Simulation summary

At the DFT (PBE) level, WO3 [Pm-3m] shows a volume per atom of 14.0 Å3/atom. As measured, WO3 (P21/c) has a volume of 13.24 Å³/atom (diffraction).
At the r2SCAN+rVV10 level, Pd3Li2SO8 [R-3m, no. 166] shows a near-Fermi-level density of states (DOS, window half-width ≈ 0.4 eV) of 0.353 states/eV per atom.
According to revTPSS, Sn3CGe2 [P3m1, no. 156] (remark: doubtful: it includes the strain energy of another functional's geometry) has a formation energy from the elements of 0.46 eV per atom.
At the PET-OMat-S (machine-learned potential) level, ordered Ge0.2Si0.8C [I-4, no. 82] shows an isotropic shear modulus μ (Hill approximation) of 173.5 GPa, a Young's modulus E in the Hill approximation of 402.5 GPa, a C11 of 395.4 GPa, a C12 of 81.13 GPa, a C13 of 115.5 GPa and a C33 of 360.5 GPa.
At the optB88-vdW level, chalcopyrite-type zinc germanium diphosphide (+0.5% uniaxial strain along [001]) shows a directionally averaged hole effective mass (harmonic mean) of 0.179 m₀. As measured, unstrained ZnGeP2 (I-42d) has a hole mass of 0.5 m_e (260 to 430 K, transport).
According to DFT (PBE), anatase titanium(IV) oxide has a calculated min. direct gap of 2.399 eV. As measured, TiO2 (I41/amd) has a smallest direct gap of 3.98 eV (anatase, experiment quoted from earlier work).
According to SCAN, SnCsCl2Br perovskite [P4/mmm, no. 123] (+3% biaxial strain in the (001) plane, other dimensions held) has a mean in-plane stress (negative in compression) of 1.712 GPa.
According to DFT (PBEsol), Ni4Co2FeMn [Pmm2, no. 25] (+2% uniaxial strain along [100], other dimensions held) has a near-Fermi-level density of states (DOS, window half-width ≈ 0.2 eV) of 0.971 states/eV per atom, a spin polarization near the Fermi level of -38.54 % and a largest on-site spin moment of 3.175 μB.